ZnAl7 (Fm-3m); DFT-r2SCAN (remark: metallic, and in good metals electrons carry most of the heat); K/G 2.01; speed of longitudinal sound waves 6.76 km/s; shear-wave speed cs 3.70 km/s; average elastic wave velocity vm 4.12 km/s; ΘD 489 K; minimum lattice thermal conductivity κ_min 1.3 W m⁻¹ K⁻¹
Sc4Zn2GaAl (R-3m); DFT-r2SCAN (remark: metallic, and in good metals electrons carry most of the heat); K/G 1.60; speed of longitudinal sound waves 5.81 km/s; shear-wave speed cs 3.39 km/s; average elastic wave velocity vm 3.76 km/s; ΘD 422 K; minimum lattice thermal conductivity κ_min 1.0 W m⁻¹ K⁻¹
Er2RuIn (P4/mmm); DFT-r2SCAN (remark: metallic, and in good metals electrons carry most of the heat); K/G 1.99; speed of longitudinal sound waves 3.75 km/s; shear-wave speed cs 2.06 km/s; average elastic wave velocity vm 2.30 km/s; ΘD 243 K; minimum lattice thermal conductivity κ_min 0.55 W m⁻¹ K⁻¹
CaCd2Sb2 (P-3m1); r2SCAN+rVV10; K/G 2.01; speed of longitudinal sound waves 3.61 km/s; shear-wave speed cs 1.98 km/s; average elastic wave velocity vm 2.20 km/s; ΘD 215 K; minimum lattice thermal conductivity κ_min 0.45 W m⁻¹ K⁻¹
Y8BiSb5 (I-4); r2SCAN+rVV10 (remark: metallic, and in good metals electrons carry most of the heat); K/G 1.95; speed of longitudinal sound waves 4.22 km/s; shear-wave speed cs 2.33 km/s; average elastic wave velocity vm 2.60 km/s; ΘD 255 K; minimum lattice thermal conductivity κ_min 0.54 W m⁻¹ K⁻¹
Y3Ag3TeS8 (R-3m); DFT-r2SCAN; K/G 3.48; speed of longitudinal sound waves 4.18 km/s; shear-wave speed cs 1.91 km/s; average elastic wave velocity vm 2.15 km/s; ΘD 226 K; minimum lattice thermal conductivity κ_min 0.55 W m⁻¹ K⁻¹
tin(II) sulfate (P-1); r2SCAN+rVV10; K/G 1.98; speed of longitudinal sound waves 3.36 km/s; shear-wave speed cs 1.84 km/s; average elastic wave velocity vm 2.06 km/s; ΘD 254 K; minimum lattice thermal conductivity κ_min 0.67 W m⁻¹ K⁻¹
Ba2Co2As2N (P-1); DFT-r2SCAN (remark: metallic, and in good metals electrons carry most of the heat); K/G 1.72; speed of longitudinal sound waves 4.03 km/s; shear-wave speed cs 2.31 km/s; average elastic wave velocity vm 2.56 km/s; ΘD 275 K; minimum lattice thermal conductivity κ_min 0.63 W m⁻¹ K⁻¹
PtCu2Au8 (C2/m); DFT-r2SCAN (remark: metallic, and in good metals electrons carry most of the heat); K/G 6.39; speed of longitudinal sound waves 3.36 km/s; shear-wave speed cs 1.21 km/s; average elastic wave velocity vm 1.37 km/s; ΘD 161 K; minimum lattice thermal conductivity κ_min 0.50 W m⁻¹ K⁻¹
K2TlAs (P21/m); r2SCAN+rVV10; K/G 1.86; speed of longitudinal sound waves 2.70 km/s; shear-wave speed cs 1.51 km/s; average elastic wave velocity vm 1.68 km/s; ΘD 154 K; minimum lattice thermal conductivity κ_min 0.30 W m⁻¹ K⁻¹
C7H14Cl2N4O2Zn (P-1); r2SCAN+rVV10; K/G 2.26; speed of longitudinal sound waves 3.22 km/s; shear-wave speed cs 1.70 km/s; average elastic wave velocity vm 1.90 km/s; ΘD 263 K; minimum lattice thermal conductivity κ_min 0.79 W m⁻¹ K⁻¹
Fe2Co5 (P-1); DFT-r2SCAN (remark: metallic, and in good metals electrons carry most of the heat); K/G 1.85; speed of longitudinal sound waves 6.33 km/s; shear-wave speed cs 3.55 km/s; average elastic wave velocity vm 3.95 km/s; ΘD 525 K; minimum lattice thermal conductivity κ_min 1.5 W m⁻¹ K⁻¹
Y3Ni2Si4 (C2/m); DFT-r2SCAN (remark: metallic, and in good metals electrons carry most of the heat); K/G 1.72; speed of longitudinal sound waves 6.29 km/s; shear-wave speed cs 3.60 km/s; average elastic wave velocity vm 4.00 km/s; ΘD 451 K; minimum lattice thermal conductivity κ_min 1.1 W m⁻¹ K⁻¹
NiGaTe2 (I-42d); r2SCAN+rVV10; K/G 3.21; speed of longitudinal sound waves 3.63 km/s; shear-wave speed cs 1.70 km/s; average elastic wave velocity vm 1.92 km/s; ΘD 194 K; minimum lattice thermal conductivity κ_min 0.45 W m⁻¹ K⁻¹
CaMg3Au4 (P4/mmm); DFT-r2SCAN (remark: metallic, and in good metals electrons carry most of the heat); K/G 2.77; speed of longitudinal sound waves 3.43 km/s; shear-wave speed cs 1.70 km/s; average elastic wave velocity vm 1.90 km/s; ΘD 212 K; minimum lattice thermal conductivity κ_min 0.53 W m⁻¹ K⁻¹
V2SiO5 (Fddd); r2SCAN+U; K/G 2.73; speed of longitudinal sound waves 8.74 km/s; shear-wave speed cs 4.34 km/s; average elastic wave velocity vm 4.87 km/s; ΘD 647 K; minimum lattice thermal conductivity κ_min 1.9 W m⁻¹ K⁻¹
Ca2Y2Pt3 (R-3m); DFT-r2SCAN (remark: metallic, and in good metals electrons carry most of the heat); K/G 2.27; speed of longitudinal sound waves 3.67 km/s; shear-wave speed cs 1.93 km/s; average elastic wave velocity vm 2.16 km/s; ΘD 224 K; minimum lattice thermal conductivity κ_min 0.51 W m⁻¹ K⁻¹
hafnium metal (Cmcm); DFT-r2SCAN (remark: metallic, and in good metals electrons carry most of the heat); K/G 1.92; speed of longitudinal sound waves 3.71 km/s; shear-wave speed cs 2.06 km/s; average elastic wave velocity vm 2.29 km/s; ΘD 243 K; minimum lattice thermal conductivity κ_min 0.55 W m⁻¹ K⁻¹ [observed: Hf (P63/mmc): longitudinal speed of sound = 3.67 km/s (298 K); Hf (hcp, P63/mmc): transverse speed of sound = 2000 m/s, or 2 km/s; Hf (phase not stated): Debye temperature = 252 K (low temperature limit)]
MgPd2Au (P4/mmm); DFT-r2SCAN (remark: metallic, and in good metals electrons carry most of the heat); K/G 3.10; speed of longitudinal sound waves 4.19 km/s; shear-wave speed cs 1.99 km/s; average elastic wave velocity vm 2.24 km/s; ΘD 265 K; minimum lattice thermal conductivity κ_min 0.72 W m⁻¹ K⁻¹
C17H19ClN2O3 (C2); r2SCAN+rVV10; K/G 2.88; speed of longitudinal sound waves 4.12 km/s; shear-wave speed cs 2.01 km/s; average elastic wave velocity vm 2.26 km/s; ΘD 325 K; minimum lattice thermal conductivity κ_min 1.1 W m⁻¹ K⁻¹
barium orthotellurate (R-3); DFT-r2SCAN; K/G 4.32; speed of longitudinal sound waves 4.53 km/s; shear-wave speed cs 1.91 km/s; average elastic wave velocity vm 2.16 km/s; ΘD 249 K; minimum lattice thermal conductivity κ_min 0.70 W m⁻¹ K⁻¹
Ga3AlSe4 (P63mc); r2SCAN+rVV10; K/G 1.64; speed of longitudinal sound waves 3.52 km/s; shear-wave speed cs 2.04 km/s; average elastic wave velocity vm 2.27 km/s; ΘD 232 K; minimum lattice thermal conductivity κ_min 0.50 W m⁻¹ K⁻¹
Mg15Zr (P-6m2); DFT-r2SCAN (remark: metallic, and in good metals electrons carry most of the heat); K/G 1.92; speed of longitudinal sound waves 5.90 km/s; shear-wave speed cs 3.27 km/s; average elastic wave velocity vm 3.64 km/s; ΘD 384 K; minimum lattice thermal conductivity κ_min 0.87 W m⁻¹ K⁻¹
Sc2NiAu (P4/mmm); DFT-r2SCAN (remark: metallic, and in good metals electrons carry most of the heat); K/G 2.94; speed of longitudinal sound waves 4.53 km/s; shear-wave speed cs 2.19 km/s; average elastic wave velocity vm 2.46 km/s; ΘD 283 K; minimum lattice thermal conductivity κ_min 0.74 W m⁻¹ K⁻¹
CaLa2CBi (P4/mmm); r2SCAN+rVV10 (remark: metallic, and in good metals electrons carry most of the heat); K/G 1.48; speed of longitudinal sound waves 4.25 km/s; shear-wave speed cs 2.53 km/s; average elastic wave velocity vm 2.80 km/s; ΘD 277 K; minimum lattice thermal conductivity κ_min 0.57 W m⁻¹ K⁻¹
Pd8CuAl2 (C2/m); DFT-r2SCAN (remark: metallic, and in good metals electrons carry most of the heat); K/G 3.52; speed of longitudinal sound waves 4.84 km/s; shear-wave speed cs 2.20 km/s; average elastic wave velocity vm 2.48 km/s; ΘD 303 K; minimum lattice thermal conductivity κ_min 0.87 W m⁻¹ K⁻¹
SnSe2 (R-3m); r2SCAN+rVV10; K/G 1.69; speed of longitudinal sound waves 3.11 km/s; shear-wave speed cs 1.79 km/s; average elastic wave velocity vm 1.98 km/s; ΘD 198 K; minimum lattice thermal conductivity κ_min 0.42 W m⁻¹ K⁻¹ [observed: SnSe2 (1T, CdI2-type, P-3m1): Debye temperature = 180 K (powder, calorimetric, low-temperature heat capacity)]
FeGeSi30 (P1); DFT-r2SCAN; K/G 1.51; speed of longitudinal sound waves 8.48 km/s; shear-wave speed cs 5.03 km/s; average elastic wave velocity vm 5.57 km/s; ΘD 610 K; minimum lattice thermal conductivity κ_min 1.4 W m⁻¹ K⁻¹
CuCrW2O8 (C2/c); r2SCAN+U; K/G 2.44; speed of longitudinal sound waves 5.79 km/s; shear-wave speed cs 2.98 km/s; average elastic wave velocity vm 3.34 km/s; ΘD 450 K; minimum lattice thermal conductivity κ_min 1.3 W m⁻¹ K⁻¹
SrIrSi2 (Cmcm); DFT-r2SCAN (remark: metallic, and in good metals electrons carry most of the heat); K/G 2.46; speed of longitudinal sound waves 4.80 km/s; shear-wave speed cs 2.47 km/s; average elastic wave velocity vm 2.76 km/s; ΘD 305 K; minimum lattice thermal conductivity κ_min 0.74 W m⁻¹ K⁻¹
BaGd2NiO5 (Immm); r2SCAN+U; K/G 1.98; speed of longitudinal sound waves 5.49 km/s; shear-wave speed cs 3.02 km/s; average elastic wave velocity vm 3.37 km/s; ΘD 415 K; minimum lattice thermal conductivity κ_min 1.1 W m⁻¹ K⁻¹
LiCrP2S6 (C2/c); r2SCAN+rVV10; K/G 1.47; speed of longitudinal sound waves 4.39 km/s; shear-wave speed cs 2.62 km/s; average elastic wave velocity vm 2.90 km/s; ΘD 316 K; minimum lattice thermal conductivity κ_min 0.72 W m⁻¹ K⁻¹